{"compound": "La2In", "space_group": "P63/mmc", "system": "under biaxial strain of +2% in the (0001) plane", "method": "MACE-MPA-0 (machine-learned potential)", "volume per atom [Å3/atom]": 33.4}
{"compound": "Ba2SrNb3O9", "space_group": "P-3m1", "method": "MACE-MPA-0 (machine-learned potential)", "volume per atom [Å3/atom]": 14.1}
{"compound": "W3MoGeSi7", "space_group": "Pm", "system": "under biaxial strain of -1% in the (010) plane", "method": "PET-OMat-S (machine-learned potential)", "volume per atom [Å3/atom]": 13.6}
{"compound": "rock-salt InP", "space_group": "Fm-3m", "method": "PBE+D3(BJ)", "volume per atom [Å3/atom]": 20.4, "expt.": "InP (F-43m): volume 25.03 Å³/atom (diffraction)"}
{"compound": "Ge3Si", "space_group": "C2/m", "system": "under biaxial strain of +0.8% in the (100) plane", "method": "PET-OMAD-S (machine-learned potential)", "volume per atom [Å3/atom]": 22.2}
{"compound": "Yb3SnO", "space_group": "Pm-3m", "method": "SevenNet-l3i5 (machine-learned potential)", "volume per atom [Å3/atom]": 21.7, "expt.": "volume 22.63 Å³/atom (diffraction)"}
{"compound": "WS3", "space_group": "Pm-3m", "system": "+1.2% biaxial strain in the (111) plane", "method": "optB88-vdW", "volume per atom [Å3/atom]": 26.0}
{"compound": "EuGe2Si4C8", "space_group": "Imm2", "method": "PBE+U", "volume per atom [Å3/atom]": 13.0}
{"compound": "Cs2LiScCl6", "space_group": "R-3m", "system": "under biaxial strain of +1.2% in the (10-10) plane", "method": "PET-MAD-S 1.6 (machine-learned potential)", "volume per atom [Å3/atom]": 28.2, "expt.": "unstrained Cs2LiScCl6 (R-3m): volume 27.66 Å³/atom (diffraction)"}
{"compound": "Sr3HfTi2O9", "space_group": "P4/mmm", "system": "under biaxial strain of -1.6% in the (110) plane", "method": "r2SCAN", "volume per atom [Å3/atom]": 12.4}
{"compound": "TaNbS5", "space_group": "Amm2", "system": "at 3 GPa", "method": "PBE", "volume per atom [Å3/atom]": 23.8}
{"compound": "BiNbO4 (bismuth orthoniobate)", "space_group": "Cmmm", "method": "PBEsol+SOC", "volume per atom [Å3/atom]": 14.0, "expt.": "BiNbO4 (P-1): volume 13.55 Å³/atom (diffraction)"}
{"compound": "Co5Cu", "space_group": "P-3m1", "system": "+0.8% biaxial strain in the (0001) plane", "method": "MEAM (force field)", "volume per atom [Å3/atom]": 11.3}
{"compound": "Fe2AlO4 spinel", "space_group": "Fd-3m", "system": "-0.75% biaxial strain in the (111) plane", "method": "CHGNet 0.3.0 (machine-learned potential)", "volume per atom [Å3/atom]": 10.5}
{"compound": "Cd2HgF6", "space_group": "Immm", "method": "SevenNet-l3i5 (machine-learned potential)", "volume per atom [Å3/atom]": 14.2}
{"compound": "ScGaN2", "space_group": "P4/mmm", "method": "SevenNet-l3i5 (machine-learned potential)", "volume per atom [Å3/atom]": 10.8}